First-principles data

* Zr5Nb3 in Pm: DFT-LDA mean distance between the zirconium site and the 12 closest atoms 3.076 Å
* HfTi3N4 in Pm-3m, on the lattice of Ti3CrN4: GGA-PBEsol ⟨dNN⟩ 2.088 Å, mean distance between the hafnium site and the 6 closest atoms 2.088 Å
* zirconium niobium oxide Zr4NbO10 in Immm: r2SCAN+D3(BJ)-ATM volume 10.8 Å^3/atom
* zinc thallium gallium oxide ZnTlGaO4 in R3m, biaxially strained by +1.5% in the (10-10) plane: GGA-PBEsol volume 12.4 Å^3/atom
* intermetallic NbIrAl2 in I-4m2: revPBE DOS near EF (about ±0.2 eV) 0.652 states/eV per atom, Fermi velocity averaged over the Fermi surface 3.197 10⁵ m/s
* barium titanate in Amm2: HSE computed minimum direct band gap 4.328 eV; vs lab value: BaTiO3 (tetragonal, P4mm): smallest direct gap = 3.13 eV (single crystal, 298 K, from k^2 extrapolation, optical absorption edge)
* intermetallic Cu6PtGa in P4/mmm: PET-OMat-S (machine-learned potential) (remark: without LO-TO splitting) top zone-centre optical mode 225 cm-1
* willemite-II silicon nitride, biaxially strained by +3% in the (001) plane: PET-OMat-S+D3(BJ) (machine-learned potential) volume 9.9 Å^3/atom; vs lab value: unstrained Si3N4 (P63/m): volume = 10.39 Å³/atom (150 K, diffraction)
* MoSe2, sheet: DFT-LDA (remark: without LO-TO splitting) top zone-centre optical mode 359 cm-1
* ordered Cd0.5Zn0.5Se in R3m, biaxially strained by +1% in the (0001) plane: vdW-DF-cx computed minimum direct band gap 0.821 eV; vs lab value: unstrained Cd0.5Zn0.5Se (alloy, F-43m): band gap = 2.1 eV (experimental value quoted from Adachi's 2009 compilation)
* SiWO5 in Pm: GGA-PBE (remark: doubtful) harmonic mean of the directional hole effective masses 3.613 m0
* InGa2P2As in Imm2, uniaxial [100] strain of -2.4%: MACE-MPA-0 (machine-learned potential) strain energy per atom 4.060 meV/atom, longitudinal stress in uniaxial tension (+) or compression (−) -2.302 GPa
* K2PdC2 in P-3m1: PET-OMAD-S (machine-learned potential) elastic stiffness c44 5.32 GPa, νH 0.312
* intermetallic La2Au4AgPb in R-3m: RPBE+D3 DOS near EF (about ±0.2 eV) 0.394 states/eV per atom
* indium gallium sulfide InGaS3 in C2/m, (001) in-plane biaxial strain of +1%, no out-of-plane cell relaxation: HSE06@PBE computed minimum direct band gap 1.650 eV; vs lab value: unstrained InGaS3 (P61): band gap = 2.73 eV (imaging spectroscopic ellipsometry)
* rock-salt ZrS in Fm-3m: GGA-PBE DOS near EF (about ±0.2 eV) 0.627 states/eV per atom, Fermi velocity averaged over the Fermi surface 8.208 10⁵ m/s